Q: What does PET-OMAD-S (machine-learned potential) give for ordered In0.5Al0.5Sb in P3m1 (+2% uniaxial strain parallel to [11-20])?
A: The volume is 32.0 Å³ per atom.

Task: estimate the GGA-PBE result for ScBN2 in P3m1 (remark: doubtful).
Answer: mean electron mass 0.94 electron masses

Q: What does HSE give for ScZn2Te3H in P-6m2 (in the unit cell of ScZn2Te3F)?
A: The calculated band gap is 0.00 eV.

Task: estimate the GW (G0W0@LDA) result for wurtzite GaP in P63mc (+2.4% uniaxial strain along [11-20]).
Answer: calculated smallest direct gap 1.827 eV
Experiment gives GaP (P63mc) a band gap of 2.19 eV (nanostructure, film, 10 K, photoluminescence excitation).

Task: estimate the PET-OMat-S (machine-learned potential) result for zirconium (Zr) in Fm-3m.
Answer: energy relative to the hcp structure 33.37 meV/atom

Task: estimate the GW (G0W0@PBE) result for Ge3HfO8 in Immm.
Answer: calculated band gap 3.49 eV

Q: What does GGA-PBE give for Al6P3As2Sb in C2 (+1.2% shear deformation between [010] and [001])?
A: The calculated band gap is 0.95 eV.

Task: estimate the GGA-PBE result for Ru2CoPdSi8 in R3m.
Answer: energy of formation -0.25 eV per atom

Task: estimate the rev-vdW-DF2 result for WReTe4 in P-6m2.
Answer: energy of formation 0.09 eV per atom

Task: estimate the GGA-PBEsol result for Ca2TiSnO6 in Pmm2 (8 GPa).
Answer: lattice constant a 3.871 Å, lattice constant b 7.707 Å, lattice constant c 3.975 Å, density 4.798 g/cm³, mean distance to the nearest neighbour 2.001 Å and shortest distance from O to its first shell of neighbours 1.805 Å

Task: estimate the SCAN result for CoNiZnSn in P4mm ((001)-plane biaxial strain: -1.2%).
Answer: density of states within about 0.2 eV of the Fermi level 0.442 states/eV per atom, spin polarisation near the Fermi level -15.98 % and largest spin moment on one atom 1.288 μB

Q: What does PBEsol+D3 give for ZnPbCl6 in R-3?
A: The mean electron mass is 0.49 electron masses.